revM06 gives Sn2SiGe5 (Cm) (+1% biaxial strain in the (001) plane) a calculated smallest direct gap of 1.553 eV.

evGW0@PBEsol gives Ca1 Ge1 S2 (No. 6) a calculated smallest direct gap of 0.964 eV.

HLE17 gives sulfur mononitride (No. 14) (at 1.5 GPa) (remark: doubtful: a label or description may not fit the structure that was computed) a calculated smallest direct gap of 3.068 eV.

r2SCAN gives SrCaO2 (R-3m) a calculated smallest direct gap of 4.124 eV.

sX-LDA gives sodium yttrium sulfide (No. 164) a calculated smallest direct gap of 3.495 eV.

LDA gives S2 Se1 Zn3 (No. 156) (+3% biaxial strain in the (0001) plane, other dimensions held) a calculated smallest direct gap of 1.399 eV.

GW (G0W0 from r²SCAN) gives O2 S3 Sb2 Sr2 (No. 12) (-1.2% biaxial strain in the (001) plane) a calculated smallest direct gap of 2.103 eV. Experimentally, unstrained O2 S3 Sb2 Sr2 (P21/c) has a band gap of 2.44 eV (powder, diffuse reflectance).

DD-RSH-CAM predicts that Bi4 Cl4 O1 S1 Se2 (No. 8) (+4.5% uniaxial strain along [001], other dimensions held) has a calculated smallest direct gap of 2.682 eV.

GW (G0W0 from r²SCAN) gives Cu1 Te2 Y1 (No. 10) a calculated smallest direct gap of 1.235 eV.

HSE12s gives Mg1 Se3 Te2 Zn4 (No. 8) (-1% biaxial strain in the (001) plane) a calculated smallest direct gap of 2.323 eV.

HSE06 gives PbHg2ZnS4 (R3m) (on the lattice of CdHg2ZnS4) a calculated smallest direct gap of 1.709 eV.

LDA predicts that H6 La1 Rh1 (No. 166) has a calculated smallest direct gap of 2.023 eV.

MGGAC predicts that Ag2 K3 Rb1 Sb2 (No. 6) has a calculated smallest direct gap of 1.751 eV.

HSE06 predicts that SrZrSi2O7 (C2) has a calculated smallest direct gap of 6.578 eV.

HSE06 gives Au1 Ga1 Se2 (No. 84) a calculated smallest direct gap of 3.665 eV.

DD-r²SCANH predicts that Cs1 K1 Li2 O2 (No. 8) (on the lattice of CsKIn2O2) has a calculated smallest direct gap of 3.998 eV.